Calculated properties

Crystal	Symmetry	Method	V/N [Å^3/atom]	measured
triclinic C12H18N8O6	P-1, No. 2	r2SCAN+rVV10	9	volume 9.40 Å³/atom (294 K, diffraction)
orthorhombic La4Pt3Zn	Pmm2, No. 25	DFT (r2SCAN)	26	-